Calculated properties

With PBEsol, we obtain for aluminum on the gallium site in niobium gallium carbide MAX phase (P63/mmc) (1 in every 8 substituted) a substitutional energy of 0.15 eV. Calculations on Ag substituting for In in Ca8PtIn2 (P-1) (1 in 6) with HSE06 (remark: doubtful: it includes the strain energy of another functional's geometry) yield a substitutional energy of 0.89 eV. With TASK, we obtain for Ti2MnSe3S3 (Cm) a net magnetization of 0.34 μB/atom. Calculations on a neutral W vacancy (site 3 of 3) in W3VS5Se3 (Pm) (24-atom cell, from the pure elements) with r2SCAN+rVV10+SOC (remark: doubtful: it includes the strain energy of another functional's geometry) yield a defect formation energy of 5.36 eV. Calculations on cobalt on the silver site in scandium silver tin selenide (ScAgSn2Se4) (P2/m) (1 in every 4 substituted) with r2SCAN (remark: doubtful: the cells may differ in a second way, such as a distortion that only some of them made, so their differences needn't come from the stated change) yield an a-axis lattice constant of 7.101 Å, a b lattice parameter of 4.042 Å, a cell parameter along the c axis of 7.283 Å, an average distance from the impurity site to the 6 nearest atoms of 2.832 Å and a lattice volume change on a per-atom basis of 0.307 %. Calculations on a (100)-oriented film of intermetallic Hf5In2 (t_film ≈ 13 Å, surface ∥ parent {211}_cubic, outermost Hf → Zr) with r2SCAN yield a work function φ of 3.58 eV. With r2SCAN+rVV10, we obtain for a 2D sheet of Ta2CSb2 (R-3m) (2 ML) (remark: doubtful) a work function φ of 4.54 eV. Calculations on a neutral native tin interstitial in barium tin nitride (Ba3SnN) (Pm-3m) (relative to the pure elements, supercell of 40 atoms) with r2SCAN+SOC (remark: doubtful: it includes the strain energy of another functional's geometry) yield a defect formation energy of -0.51 eV. Calculations on europium dicarbide (EuC2) (I4/mmm) with r2SCAN yield a cell volume per atom of 16.7 Å³/atom. Experimentally, EuC2 (C2/c) has a volume of 18.70 Å³/atom (298 K, diffraction). With HSE06, we obtain for silver on the copper site in intermetallic CuAl7 (Fm-3m) (12.5% Ag-doped) (remark: doubtful: the k-mesh, or the interpolation on it, may be too coarse) an electronic density of states near the Fermi level (within about 0.4 eV) of 0.308 states/eV per atom. With HSE12, we obtain for tantalum on the titanium site in chromium titanium germanide (CrTi2Ge2) (P4/mbm) (1 in every 12 substituted) an electronic density of states near the Fermi level (within about 0.4 eV) of 0.271 states/eV per atom. With r2SCAN+D3(BJ), we obtain for a sheet of In3GaSe4 (Pm) (2 layers) (remark: doubtful) a CBM depth below vacuum of 4.52 eV. Calculations on a (10-10)-oriented film of intermetallic CoPt (around 9 angstroms thick, outermost platinum swapped out for nickel) with PBEsol yield a net magnetization of 1.12 μB/atom. With HSE06, we obtain for the (100) surface of NdSeF (P4/nmm) (4.0 Å film) a computed band gap of 2.82 eV. With r2SCAN, we obtain for a 2D sheet of zirconium tin sulfide (ZrSn4S10) an ionization potential of 6.98 eV. Calculations on a neutral tantalum vacancy in intermetallic TaNb6In (Pm-3) (calculated in a cell of 32 atoms) with SOGGA yield an electronic density of states near the Fermi level (within about 0.4 eV) of 1.102 states/eV per atom. Calculations on a (10-10) slab of titanium rhodium arsenide (TiRhAs) (P-62m) (film 16.7 angstroms in thickness) with r2SCAN yield an average nearest-neighbor distance ⟨d_NN⟩ of 2.500 Å, a slab thickness between the outermost nuclei of 15.39 Å and a shortest interatomic distance d_min of 2.401 Å. With r2SCAN, we obtain for Mg2Mo4Ni5Rh (I4/mmm) a density of 8.567 g/cm³, an average nearest-neighbor distance ⟨d_NN⟩ of 2.616 Å, an a-axis lattice constant of 3.798 Å, a cell parameter along the c axis of 22.27 Å, a mean bond length at the Rh site for 12-fold coordination of 2.706 Å and a mean bond length at the Ni site for 12-fold coordination of 2.658 Å. With SOGGA, we obtain for gold on the aluminum site in aluminum diboride (AlB2) (P6/mmm) (12.5% Au-doped) an electronic density of states near the Fermi level (within about 0.4 eV) of 0.153 states/eV per atom. Calculations on an intermetallic BaSrMgIn(110) slab (F-43m) (film 8.8 angstroms in thickness) with HSE06 yield a work function φ of 2.86 eV. Calculations on a neutral titanium vacancy in intermetallic TiPt6Sn (P4/mmm) (relative to the pure elements, supercell of 32 atoms) with HSE06 (remark: doubtful: it includes the strain energy of another functional's geometry) yield a defect formation energy of 4.62 eV. Calculations on a neutral Ga interstitial in Ga6NAs4Sb (Cm) (36-atom cell, from the pure elements) with LDA (remark: doubtful: it includes the strain energy of another functional's geometry) yield a defect formation energy of 0.39 eV. With HSE06, we obtain for a (100) slab of potassium silver chloride (K4AgCl5) (I4) (film 14.3 angstroms in thickness) a computed E_g (direct) of 4.757 eV. With M05, we obtain for Ba2HgPSb (P-1) a computed maximum bandgap in the neighbourhood of the Fermi energy of 1.773 eV and a computed E_gap (HOMO-LUMO) of 1.773 eV.